DFT results

Within LAK, AgAlSeS in #24 is found to have an electron effective mass of 0.23 m0. YInGaN3 in #12 (at 6 GPa) was studied in MACE-MPA-0 (machine-learned potential), where its cell volume per atom equals 12.3 A^3/atom. cubic perovskite KMnF3 in #221 ((001) biaxial strain, ε = +2%) was studied in PBEsol, where its magnetization M equals 0.00 Bohr magnetons per atom. BaPbF2Cl2 in #166 was studied in PBE, where its formation energy per atom equals -2.29 eV/atom. Within PBE, TlCrTe2 in #123 (remark: doubtful: it includes the strain energy of another functional's geometry) is found to have a formation energy per atom of 0.28 eV/atom. Within r²SCAN, MnFePt3Ni3 in #115 ((001) plane strained biaxially by +3%, remaining dimensions unchanged) is found to have a density of states within about 0.2 eV of the Fermi energy of 0.441 states/eV per atom, a spin polarization near the Fermi level of -33.29 %, a largest local spin magnetic moment μ_spin of 4.029 μB, a strain energy per atom of 30.89 meV per atom and an average in-plane stress (σ_xx + σ_yy)/2 (tensile > 0) of 11.79 GPa. Within WC, PtGe2 in #139 (remark: doubtful: it includes the strain energy of another functional's geometry) is found to have a relative total energy (Pnnm phase taken as zero) of 385.3 meV per atom. SrCa3Si8 in C222 (-3.6% uniaxial strain along [010]) was studied in r2SCAN+D4, where its computed VBM–CBM gap equals 0.00 eV. Y2TiCoO6 in #225 was studied in SevenNet-l3i5 (machine-learned potential), where its cell volume per atom equals 11.1 A^3/atom. Within PET-MAD-S 1.6+D3(BJ) (machine-learned potential), CdHgS2 in P3m1 (P3m1 order with 17% unlike pairs) is found to have an energy difference ΔE with respect to the P3m1 arrangement having 33% dissimilar-atom pairs of -0.555 meV per atom. Within PBEsol, TaVWN3 in #38 (+2.4% uniaxial deformation along [001]) is found to have a cell volume per atom of 9.9 A^3/atom. Within vdW-DF-cx, In4NPAs2 in R3m is found to have a density of states within about 0.2 eV of the Fermi energy of 0.093 states/eV per atom. Within PBEsol, Al3InN4 in #8 (remark: doubtful) is found to have a direction-averaged hole mass m_h (harmonic mean) of 0.811 m0. Ge3Si3N8 in #174 (+1% uniaxial deformation along [0001]) was studied in PBE+D3(BJ), where its computed minimum direct band gap equals 3.399 eV. Ni3ISn2N in R3m (-1.5% uniaxial strain along [1-100], other dimensions held) was studied in vdW-DF-cx, where its density of states within about 0.2 eV of the Fermi energy equals 0.472 states/eV per atom. Within PBEsol, SrCa3F8 in Pm-3m (+1% uniaxial strain along [111]) (remark: without LO-TO splitting) is found to have a highest-frequency Γ mode without LO–TO splitting of 391 cm-1. SnGeSi2O8 in #47 (+1.5% uniaxial deformation along [010]) was studied in PBEsol, where its electron effective mass equals 0.29 m0. Within PET-OMAD-S (machine-learned potential), WMoN2 in #44 is found to have a cell volume per atom of 10.0 A^3/atom. Within LDA, In6GaAlN8 in #6 (at 12 GPa) is found to have a computed minimum direct band gap of 0.202 eV. Within r2SCAN+D3(BJ), BiTeCl in P63mc is found to have a formation energy per atom of -0.71 eV/atom. In experiments on it, the formation enthalpy is -165.2 kJ/mol (298 K, from decomposition vapour pressure data). Within PBEsol, CuPt-ordered In2PAs is found to have a lowest ω_opt(Γ) (< 0 if imaginary) of 46.28 cm-1. Ni2SeTe in P-4m2 was studied in PBE, where its computed VBM–CBM gap equals 0.00 eV. Within r2SCAN+D3(BJ), W3NbS7Se in #156 ((0001) biaxial strain, ε = +2%) is found to have a cell parameter a of 3.288 angstrom, a length of lattice vector c of 24.62 angstrom, a density of 6.829 g cm⁻³, an average nearest-neighbor distance of 2.446 angstrom, a shortest S–neighbor distance in the first coordination shell of 2.422 angstrom and a first-shell S bond distance (max.) of 2.460 angstrom. Within vdW-DF2, TiTa3O8 in #10 is found to have a density of states within about 0.4 eV of the Fermi energy of 0.446 states/eV per atom, a spin polarization near the Fermi level of 16.76 % and a largest local spin magnetic moment μ_spin of 0.427 μB. KCrO2 in #12 was studied in r²SCAN, where its magnetization M equals 0.00 Bohr magnetons per atom. CoNi7Al8 in Pmmm (+1% biaxial strain in the (001) plane, other dimensions held) was studied in PBEsol, where its magnetization M equals 0.03 Bohr magnetons per atom. Al2NP in #8 was studied in PBEsol, where its cell volume per atom equals 14.7 A^3/atom. CrZr4NbN6 in #164 was studied in PET-OMat-S (machine-learned potential), where its lowest ω_opt(Γ) (< 0 if imaginary) equals 90.29 cm-1. V4BAsP in #189 was studied in PBE, where its largest local spin magnetic moment μ_spin equals 0.000 μB. Within HSE06@PBE, Ga3AlAs4 in #6 ((001) biaxial strain, ε = -1%) is found to have a computed minimum direct band gap of 1.493 eV. When Ga0.75Al0.25As (alloy, F-43m) is measured, the band gap is 1.81 eV (film, 300 K, direct, reflectivity). In4SiO8 in #12 (at 3 GPa) was studied in r²SCAN, where its cell volume per atom equals 12.5 A^3/atom. GaAlSb2 in #115 was studied in PBEsol, where its computed VBM–CBM gap equals 0.44 eV.